DFT results

According to r²SCAN+rVV10, NaMgCuF₆ (space group No. 149) has a magnetization M of 0.22 Bohr magnetons per atom. According to DFT-r2SCAN, O on the As site (site 4 of 4) in Ga₂Al₂PAs₃ (space group No. 8) (substituted fraction x = 1/12) has a cell parameter a of 11.06 Å, a cell parameter along the b axis of 7.834 Å, a c-axis length of 9.786 Å, a mean dopant-site bond length (CN = 4) of 2.235 Å and a lattice volume change on a per-atom basis of -2.893 %. According to DFT-HSE06, S on the O site (site 3 of 4) in Fe₂Bi₅O₁₂ (space group No. 2) (substituted fraction x = 1/24) (remark: not the ground state; doubtful: it includes the strain energy of another functional's geometry) has an energy of substitution of 1.59 eV. According to DFT-HSE06, a (100) film of LaTi2Ga4 (about 14 Å thick (on the ordered crystal's own axes), with Al for the outermost Ga) has a DOS within ~0.2 eV of EF of 0.787 states/eV per atom. At the DFT-r2SCAN level, a (110) thin film of Y₄AgAl₃ (≈10 Å thick, Al → In substitution at the outermost Al sites) shows an E_vac − EF of 3.36 eV. According to MEAM (force field), VPd3 (space group Pm-3m) has a mean atomic volume of 14.5 Å^3/atom. When VPd3 (I4/mmm) is measured, the volume is 14.34 Å³/atom (diffraction). At the vdW-DF-C09 level, a neutral Au interstitial in MnAu14Ge (space group Amm2) (32-atom cell) shows a DOS within ~0.4 eV of EF of 0.341 states/eV per atom, a spin polarization around the Fermi energy of -9.32 %, a net μ_spin per cell of 8.249 μB and a maximum local spin moment of 4.071 μB. At the DFT-r2SCAN level, Cd on the Ga site (site 1 of 2) in ordered Ga₀.₇₅Al₀.₂₅Sb (space group No. 115) (substituted fraction x = 1/12) shows a cell parameter a of 4.348 Å, a c-axis length of 12.39 Å, a mean dopant-site bond length (CN = 4) of 2.765 Å and a lattice volume change on a per-atom basis of 0.963 %. According to DFT-HSE06, S on the Br site (4-fold site) in RbCu₂Br₃ (space group No. 63) (substituted fraction x = 1/12) has a calculated largest gap near EF of 1.991 eV, a calculated E_gap (HOMO-LUMO) of 1.149 eV, a net μ_spin per cell of 1 μB and a maximum local spin moment of 0.204 μB. According to DFT-r2SCAN, ilmenite-type ZnGeO₃ (space group No. 148) has a conduction-band effective mass of 0.25 m_0. According to DFT-PBEsol, the (100) facet of CaRhSb₂ (space group No. 129) (6.5 Å thick film) (remark: doubtful) has a DOS within ~0.2 eV of EF of 0.756 states/eV per atom. At the DFT-HSE06 level, a neutral Ni-on-Co antisite in CoNiW2P4 (space group P-3m1) (32-atom cell) shows a DOS within ~0.4 eV of EF of 0.223 states/eV per atom. At the DFT-HSE06 level, the (010) facet of La₂CoPtGe₄ (space group No. 38) (10.7 Å thick film) shows a DOS within ~0.2 eV of EF of 0.427 states/eV per atom. At the DFT-PBEsol level, W on the vanadium site in Cs₂AgVS₄ (space group No. 70) (substituted fraction x = 1/4) shows a cell parameter a of 5.747 Å, a cell parameter along the b axis of 13.97 Å, a c-axis length of 24.04 Å, a mean dopant-site bond length (CN = 4) of 2.234 Å and a lattice volume change on a per-atom basis of 0.914 %. At the DFT-PBEsol level, As substituting for Sb (8-fold site) in NaInSb (space group P1) (1 in 12) shows an energy of substitution of -0.17 eV. According to DFT-PBEsol, Nb₃Ag₂ (space group No. 69) has a DOS within ~0.4 eV of EF of 0.647 states/eV per atom, a Voigt–Reuss–Hill shear modulus of 63.75 GPa, a VRH Young's modulus of 169.2 GPa, a ν (Hill average) of 0.327, a longitudinal wave velocity of the polycrystalline aggregate of 5.098 km s⁻¹ and a vt (polycrystal) of 2.585 km s⁻¹. According to DFT (LDA), the (001) facet of Ba₂VO₄ (space group No. 139) (13.3 Å thick film) has an E_vac − EF of 0.95 eV. At the DFT-HSE06 level, a neutral missing Sb atom (next to 1 Al and 3 Ga) in Ga₄Al₂P₃Sb₃ (space group No. 6) (24-atom simulation cell, with respect to the elemental phases) (remark: doubtful: it includes the strain energy of another functional's geometry) shows a defect formation energy of 2.86 eV. At the DFT (LDA) level, the (110) facet of ZrSnS₄ (space group No. 74) (7.7 Å thick film) shows a calculated minimum vertical band gap of 0.821 eV. At the DFT-r2SCAN level, Th2Fe17H3 (space group R-3m) shows a DOS within ~0.4 eV of EF of 0.575 states/eV per atom, a spin polarization around the Fermi energy of -45.06 % and a maximum local spin moment of 2.716 μB. At the HISS level, VMo3B4 (space group Pm) shows a DOS within ~0.4 eV of EF of 0.356 states/eV per atom. At the DD-PBE0 level, a neutral missing Ga atom (site 1 of 2) in In₃Ga₂Al₃N₈ (space group No. 35) (supercell size: 32 atoms) (remark: doubtful: a hybrid seldom loses a moment, so this one has probably kept a false state from its start) shows a calculated largest gap near EF of 1.103 eV, a calculated E_gap (HOMO-LUMO) of 0.000 eV, a net μ_spin per cell of 0.000 μB and a maximum local spin moment of 0.000 μB. According to SevenNet-l3i5 (machine-learned potential), Y₈FeSb₃Se₄ (space group No. 166) has an ω_max(Γ) of the simulation cell of 169.0 cm^-1. At the DFT-r2SCAN level, the (101) facet of Rb₂PdBr₄Cl₂ (space group No. 139) (5.9 Å thick film) shows an ionization potential of 6.47 eV. According to PET-OMAD-S (machine-learned potential), a neutral missing Te atom in Mo₂SSe₂Te (space group No. 31) (24-atom simulation cell, with respect to the elemental phases) (remark: doubtful: it includes the strain energy of another functional's geometry) has a defect formation energy of 2.32 eV. At the DFT-r2SCAN level, ZrCoBC (space group No. 129) shows a calculated bandgap of 0.00 eV. At the SCAN level, a neutral Ge vacancy in A15 Mo3Ge (space group Pm-3n) (32-atom cell, Ge-rich) (remark: doubtful: it includes the strain energy of another functional's geometry) shows a defect formation energy of 2.99 eV. At the PET-OMAD-S (machine-learned potential) level, Ti2TaSi5Ge (space group P1) shows a vt (polycrystal) of 4.065 km s⁻¹ and a θD from elastic constants of 552.1 K. At the DFT (LDA) level, the (100) facet of Al₄PAs₂Sb (space group No. 121) (11.5 Å thick film) shows an ionization potential of 5.19 eV. At the r²SCAN+SOC level, Sn on the Ga site (site 1 of 3) in Y₂Cu₃InGa₄ (space group No. 21) (substituted fraction x = 1/12) (remark: doubtful: it includes the strain energy of another functional's geometry) shows an energy of substitution of 0.40 eV. According to DFT-HSE06, a neutral Au-on-Cu antisite in Mg₃Y₃AuCu₂ (space group No. 157) (27-atom simulation cell, with respect to the elemental phases) (remark: doubtful: it includes the strain energy of another functional's geometry) has a defect formation energy of -1.54 eV. According to PBE0@PBE, a freestanding sheet of SnSSe (space group No. 186) (4-layer stack) has a calculated minimum vertical band gap of 2.030 eV.